Formula	Symmetry	System	measured	Theory	Result
In₃Ru	P4₂/mnm, No. 136	-	-	hybrid DFT (HSE06)	calculated direct gap Eg,dir 1.111 eV; harmonic mean of the directional hole effective masses 0.304 m₀
C₁₀H₁₀F₆IN₂P	C2/m, No. 12	-	-	r2SCAN+D4	calculated direct gap Eg,dir 3.837 eV
β-NbBiO₄	-	biaxial ε∥ = +1%, (010) plane	unstrained NbBiO4 (P-1): band gap = 3.36 eV (powder, diffuse reflectance)	r2SCAN0	calculated direct gap Eg,dir 4.908 eV
C₅H₁₃Cl₃N₂Zn	P2₁, No. 4	at 2 GPa	-	optB88-vdW	calculated direct gap Eg,dir 5.645 eV
α-WLa₂O₆	-	-	-	HISS	calculated direct gap Eg,dir 5.092 eV; harmonic mean of the directional hole effective masses 2.373 m₀
WHfO₅	Cm, No. 8	-	-	rSCAN	calculated direct gap Eg,dir 1.274 eV
ThNa₂Sb₂	P3̄m1, No. 164	-	-	HISS	calculated direct gap Eg,dir 1.728 eV; harmonic mean of the directional hole effective masses 0.309 m₀
C10H4N2S2	P-1	+0.5% biaxial strain in the (010) plane	-	DD-r2SCANH	calculated direct gap Eg,dir 4.059 eV
SnP₂O₆F₂	P3̄, No. 147	-	-	DFT (LDA)	calculated direct gap Eg,dir 4.635 eV
SiBr₄	C2/c, No. 15	-	-	DD-r2SCANH	calculated direct gap Eg,dir 7.454 eV; median optical transition energy 12.36 eV
ordered Ba₀.₇₅Ca₀.₂₅S	P4/mmm, No. 123	with the lattice vectors of Ba₃CaSe₄	-	HSEsol	calculated direct gap Eg,dir 3.118 eV
Ti₂Hg₃Rb₂S₈	P1̄, No. 2	-	-	DSH	calculated direct gap Eg,dir 3.751 eV
PtSSe	P6₃mc, No. 186	-	-	HSE06@PBE	calculated direct gap Eg,dir 1.464 eV
TlScK₂F₆	R3, No. 146	-	-	DFT (r2SCAN)	calculated direct gap Eg,dir 5.055 eV
InGeTe3	P-31m	+0.5% biaxial strain in the (0001) plane	-	N12-SX	calculated direct gap Eg,dir 1.310 eV
ordered RbTe₀.₅Se₀.₅S₂	P1, No. 1	-1.2% uniaxial deformation along [001]	-	hybrid DFT (HSE06)	calculated direct gap Eg,dir 2.102 eV; harmonic mean of the directional hole effective masses 1.586 m₀; elastic strain energy 0.148 meV/atom; σ_uniaxial (tensile > 0) -0.135 GPa